Calculated properties

compound	space group	system	functional	result	experiment
Ni2GaO2(BO3)	Pbam	neutral O vacancy, O-rich	r²SCAN+U	formation enthalpy 5.29 eV	-
stage-2 lithiated graphite (LiC12)	-	-	r²SCAN+D4	mass density 2.26 g/cm3; formation energy ΔEcp relative to the most competing phases 3 meV per atom; DOS at the Fermi level 0.13 per eV per atom	-
tetragonal intermetallic NaEu2Zn	P4/mmm	-	r²SCAN+rVV10	E_form -0.11 eV per atom	-
tetragonal Cu2BeGeS4	I-4	-	HSE	calculated E_gap 2.36 eV	-
monoclinic Zr5Se8 (zirconium selenide)	Cm	-	r²SCAN+rVV10	magnetic moment per atom 0.00 μB per atom	-
monoclinic BiCd2SbO6	P2_1	-	r²SCAN	E_form -1.42 eV per atom	-
monoclinic Gd4Te7 (gadolinium telluride)	P2	hydrogen interstitial defect	r²SCAN	Eb of one added H atom -0.88 eV; volume occupied by a single inserted H atom 1.6 Å3; total magnetic moment of the cell with one extra H atom relative to the pristine cell 0.07 μB	-
cubic Zr3Cd3O (zirconium cadmium oxide)	Fd-3m	(110) face	r²SCAN+rVV10	surface energy σ 1.59 J m⁻²	-
cubic intermetallic Ti6HgBi(211) slab	Pm-3	-	r²SCAN	surface energy σ 1.59 J m⁻²	-
Zr2CoNi	Fm-3m	(110) surface	r²SCAN	electron work function 3.80 eV	-
rhombohedral GaSnO2 (gallium tin oxide)	R-3m	-	r²SCAN with the coupling to phonons	r2SCAN Sommerfeld coefficient 1.31 mJ/(mol K²)	-
tetragonal GaSiO3	I4_1/a	-	r²SCAN+rVV10	mass density 3.21 g/cm3; formation energy ΔEcp relative to the most competing phases 145 meV per atom; cohesive energy (E_coh) 5.69 eV per atom	-
TlBSe3	Cc	-	r²SCAN	r2SCAN electronic dielectric constant 7.74	-
Sc2RuCu	P4/mmm	(103) surface	r²SCAN+rVV10	surface energy σ 1.91 J m⁻²	-
tetragonal LuAgSb2 (lutetium silver antimonide)	P4/nmm	(112) face	r²SCAN	surface energy σ 0.67 J m⁻²	-
triclinic Fe3TiO6 (iron titanium oxide)	P1	-	r²SCAN+U	compression modulus 195 GPa	-
tetragonal K3ZnH5 (potassium zinc hydride)	I4/mcm	-	r²SCAN	E_form -0.32 eV per atom	-
rhombohedral Li3NdSe3 (lithium neodymium selenide)	R-3	-	r²SCAN	volume per atom 23.4 Å^3/atom	-
cubic La3AlO (lanthanum aluminum oxide)	Pm-3m	(221) face	r²SCAN+rVV10	surface energy σ 1.24 J m⁻²	-
orthorhombic CoNiB (cobalt nickel boride)	Fmmm	-	r²SCAN	compression modulus 264 GPa	-
hcp Mg	-	-	r²SCAN	mass density 1.79 g/cm3; cohesive energy (E_coh) 1.71 eV per atom; DOS at the Fermi level 0.365 per eV per atom	density 1.74 g/cm³ (hex), cohesive energy 1.55 eV per atom (heat of sublimation)
tetragonal AgZn2GaSe4 (silver zinc gallium selenide)	I-42m	neutral silver monovacancy	r²SCAN	total magnetic moment difference (cell with one vacancy minus perfect cell) 0.00 μB	-
monoclinic Pb2UO5 (lead uranium oxide)	C2/c	-	r²SCAN+rVV10	E_form -2.33 eV per atom	-
orthorhombic ZrNiSi (zirconium nickel silicide)	Pnma	-	r²SCAN	volume per atom 14.8 Å^3/atom	-
tetragonal ErB2C2(101) slab	P4/mbm	-	r²SCAN	surface energy σ 1.97 J m⁻²	-
tetragonal Pd4S (palladium sulfide)	P-42_1c	-	r²SCAN+rVV10	shear modulus 43 GPa; E-modulus 120 GPa	-
monoclinic YIrO4 (yttrium iridium oxide)	P2/c	double counting: following, kelvin: 600	r²SCAN+DMFT at 600 K	relative DMFT spectral weight of the magnetic ions at the poorer gap edge (taken as 0 for no gap or a gap set by a wide band) 0.00 %	-
Cu3VTe2Se2	Cmm2	-	r²SCAN+rVV10	volume per atom 23.1 Å^3/atom	-
ringwoodite (Mg2SiO4)	-	-	r²SCAN	compression modulus 192 GPa	bulk modulus 184 GPa (single crystal, single-crystal X-ray compression)
orthorhombic Ac4InTe3 (actinium indium telluride)	Cmmm	(201) face	r²SCAN	surface energy σ 0.48 J m⁻²	-
orthorhombic intermetallic SrPdBi2	Immm	-	r²SCAN+rVV10	magnetic moment per atom 0.00 μB per atom	-
Zr5AlSn3	P63/mcm	(0001) surface	r²SCAN	surface energy σ 1.70 J m⁻²	-